CsCoCl3 (space group P6_3/mmc) by PBEsol -> electronic density of states near the Fermi level (within about 0.2 eV) 0.876 states/eV per atom, near-EF spin polarization -100 %, highest spin magnetic moment among all atomic sites 2.479 Bohr magnetons [observed: ordered moment = 3.11 μB (single crystal, for Co, neutron diffraction)]
MnNi2Al (space group Fm-3m) by LDA -> electronic density of states near the Fermi level (within about 0.2 eV) 0.736 states/eV per atom, mean Fermi speed 3.716 10⁵ m/s, near-EF spin polarization -33.71 %, highest spin magnetic moment among all atomic sites 2.994 Bohr magnetons
ordered Si2.5Ge1.5C (space group I-4m2), (001)-plane biaxial strain: +2% by r2SCAN -> electronic density of states near the Fermi level (within about 0.2 eV) 0.070 states/eV per atom
FePd (space group P-6m2) by rVV10 -> electronic density of states near the Fermi level (within about 0.2 eV) 0.997 states/eV per atom, mean Fermi speed 3.182 10⁵ m/s, near-EF spin polarization -71.53 %, highest spin magnetic moment among all atomic sites 2.890 Bohr magnetons [observed: FePd (CuAu (L1_0) type, ordered, P4/mmm): ordered moment = 2.9 μB (for Fe, extrapolated to 0 K, neutron diffraction and magnetization)]
TiN by r2SCAN -> electronic density of states near the Fermi level (within about 0.2 eV) 0.408 states/eV per atom, mean Fermi speed 7.311 10⁵ m/s, modulus of rigidity (Hill average) 199.1 GPa, VRH Young's modulus 487.9 GPa, C11 614.0 GPa, C12 137.6 GPa [observed: shear modulus = 192 GPa (cubic), Young's modulus = 440 GPa, C11 = 625 GPa (cubic), C12 = 165 GPa (cubic)]
Ti2V2Si3Pd (space group Pm), +2% uniaxial deformation along [001] by PBE -> electronic density of states near the Fermi level (within about 0.2 eV) 0.755 states/eV per atom, energy difference ΔE with respect to the unstrained lattice 1.984 meV atom⁻¹, axial stress under uniaxial loading (tensile positive) 2.202 GPa
Ag2CuSn (space group Pmn2_1) by r2SCAN -> electronic density of states near the Fermi level (within about 0.2 eV) 0.241 states/eV per atom
CoNiAu2Sn4 (space group P2/m) by r2SCAN -> electronic density of states near the Fermi level (within about 0.2 eV) 0.451 states/eV per atom